DFT results

BaSrCa2Sb2 (I4mm, tetragonal) by HSE06 hybrid DFT -> volume 36.4 Å³ per atom
KTlTe2 (I4/mcm, tetragonal) by BEEF-vdW -> volume 37.7 Å³ per atom
Cs3Ag2Cl2Br3 (I4/mmm, tetragonal) by r²SCAN+D4 -> volume 36.9 Å³ per atom
Y3RuZn2 (P4/mmm, tetragonal) by HSE06 hybrid DFT -> volume 21.9 Å³ per atom
ordered ZrS1.5Se0.5 (Pm, monoclinic) by HSE06+D3(BJ) -> volume 21.9 Å³ per atom
ZnY2F8 (C2/m, monoclinic) by HSE06 hybrid DFT -> volume 13.4 Å³ per atom
rocksalt lithium bromide by DFT-LDA -> volume 18.9 Å³ per atom; vs experiment: volume 20.81 Å³/atom (diffraction)
Mg3Zn2S3Se2 (R3m), at 3 GPa by CHGNet 0.3.0 (machine-learned potential) -> volume 22.2 Å³ per atom
RbN3 (P4/mmm) by r2SCAN meta-GGA -> volume 19.5 Å³ per atom
Fr2PIBr4 (I4mm, tetragonal) by DFT (PBEsol) -> volume 40.2 Å³ per atom
HfGe2 (Cmcm) by MACE-MPA-0 (machine-learned potential) -> volume 17.8 Å³ per atom; vs experiment: volume 18.03 Å³/atom (diffraction)
ZrS2Br2 (C2/m), +1% biaxial strain in the (001) plane by DFT-LDA -> volume 24.7 Å³ per atom
Ta2CrIr (P4/mmm, tetragonal) by r2SCAN meta-GGA -> volume 15.3 Å³ per atom
LaW2Al4 (I4/mmm, tetragonal) by r2SCAN meta-GGA -> volume 18.0 Å³ per atom
Co4Al5Si3 (P-43m, cubic) by HSE06 hybrid DFT -> volume 13.6 Å³ per atom
Au2PdZn (P4/mmm, tetragonal) by r2SCAN meta-GGA -> volume 15.8 Å³ per atom
FeB2O4 (C2/c) by HSE06 hybrid DFT (remark: not the ground state) -> volume 8.1 Å³ per atom
Be3Hg2ZnS6 (P3m1, trigonal), (0001) biaxial strain, ε = -3.6% by PET-OMat-S (machine-learned potential) -> volume 18.1 Å³ per atom
Ti2TaVC4 (P2/m) by DFT (PBEsol) -> volume 9.9 Å³ per atom
Sn2Ge2SSe3 (Pm) by r²SCAN+rVV10 -> volume 24.8 Å³ per atom
Rb2CuBr3Cl (Amm2, orthorhombic) by r²SCAN+rVV10 (remark: not the ground state) -> volume 34.9 Å³ per atom
V2W3C5 (Amm2, orthorhombic) by MACE-MPA-0 (machine-learned potential) -> volume 9.9 Å³ per atom
BaCaAu2Zn2 (P-3m1, trigonal) by PET-MAD-S 1.6 (machine-learned potential) -> volume 24.6 Å³ per atom
Mg3CdSe4 (Cmmm) by HSE06 hybrid DFT -> volume 21.1 Å³ per atom